CoGeN2 in P6_3/mmc
functional: MACE-MPA-0 (machine-learned potential)
remark: doubtful: it relaxed to a cell whose proportions differ from the given one's by over 8%
G_VRH: 39.35 GPa
Hill Young's modulus EH: 103.3 GPa
single-crystal elastic constant C11: 99.98 GPa
single-crystal elastic constant C12: 69.75 GPa
single-crystal elastic constant C13: 61.85 GPa
single-crystal elastic constant C33: 324.4 GPa

ordered NaGaS1.5Se0.5 in C2
functional: HISS
mean atomic volume: 23.5 Å³ per atom

BaPt4Mg in F-43m
functional: DFT (PBEsol)
Poisson's ratio νH in the Hill approximation: 0.362
vL (polycrystal): 3.825 km s⁻¹
aggregate shear-wave velocity VS: 1.779 km s⁻¹
θD from elastic constants: 223.9 K

ZrVI6 in P-31m
functional: rVV10
remark: not the ground state; without LO-TO splitting
top zone-centre optical mode: 204 cm⁻¹

Ba2CuO2F in R-3m
functional: SevenNet-l3i5 (machine-learned potential)
compression modulus: 41 GPa

HfTa3CN3 in Pm-3m
functional: DFT (PBEsol)
formation energy per atom: -1.21 eV atom⁻¹

CsLiTeCl6 in P312, at 4 GPa
functional: DFT (r2SCAN)
ΔV/V0: -19.44 %

ordered Hf0.5Ti0.5SnC2 in P3m1
functional: hybrid DFT (HSE06)
remark: without LO-TO splitting
top zone-centre optical mode: 757 cm⁻¹

Nb2ZnGa5 in Cmmm
functional: HISS+SOC
mean atomic volume: 15.4 Å³ per atom

ordered In0.5Ga0.5O in P3m1
functional: rVV10
formation energy per atom: -1.31 eV atom⁻¹

TeSe3O8 in Pm
functional: r2SCAN+D3(BJ)
mean atomic volume: 14.4 Å³ per atom

MgTiCu4 in Cmmm
functional: rMS-RPBEl
remark: doubtful: it includes the strain energy of another functional's geometry
formation energy per atom: -0.10 eV atom⁻¹

Ba2LaTaO6 in C2/m, -3% biaxial strain in the (001) plane, other dimensions held
functional: vdW-DF2
theoretical bandgap: 3.56 eV

Li2PdAl in F-43m
functional: DFT (PBEsol)
mean atomic volume: 13.7 Å³ per atom
expt.: volume = 13.72 Å³/atom (diffraction)

CuGaSnTe4 in I-4
functional: MACE-MPA-0 (machine-learned potential)
compression modulus: 28 GPa

NaBrF2 in P63/mmc, -1.5% uniaxial strain along [0001]
functional: DFT-LDA
energy difference ΔE with respect to the unstrained lattice: 0.701 meV/atom
uniaxial normal stress (compression negative): -0.885 GPa